Simulation summary

When tetragonal ZrVSi (space group No. 129) is calculated with PBE, the theoretical band gap is 0.0 eV.

When rhombohedral BaZn(CO₃)₂ (space group No. 167) is calculated with r²SCANh, the theoretical band gap is 5.6 eV.

When Be2As2O7 (space group Cmmm) is calculated with r²SCAN+rVV10, the theoretical band gap is 2.1 eV.

When KInW2O8 (space group R-3) is calculated with HSE06, the theoretical band gap is 6.0 eV.

When SrAlSbTe4 (space group Pnma) is calculated with r²SCAN, the theoretical band gap is 1.5 eV.

In experiments on NaNbO3 (Pbcm), the band gap is 3.78 eV (295 K, spectroscopic ellipsometry). We ran r²SCANh on ilmenite-type sodium niobate (space group No. 148) and found that its theoretical band gap is 5.5 eV.

We ran r²SCAN on BaIn2 (space group P6/mmm) and found that its theoretical band gap is 0.0 eV.

As measured, NbRh (Pmma) has a band gap of 0 eV (B19, a metal, no gap). When orthorhombic NbRh (space group No. 51) is calculated with PBE, the theoretical band gap is 0.0 eV.

We ran HSE06 on tetragonal K₈Na₂S₅ (space group No. 87) and found that its theoretical band gap is 3.3 eV.

When orthorhombic K₃Au₅Tl (space group No. 74) is calculated with r²SCAN, the theoretical band gap is 0.0 eV.

We ran HSE06 on orthorhombic CdSnSeBr₂ (space group No. 62) and found that its theoretical band gap is 2.1 eV.

We ran r²SCAN+rVV10 on orthorhombic magnesium hydroxide (space group No. 31) and found that its theoretical band gap is 5.2 eV.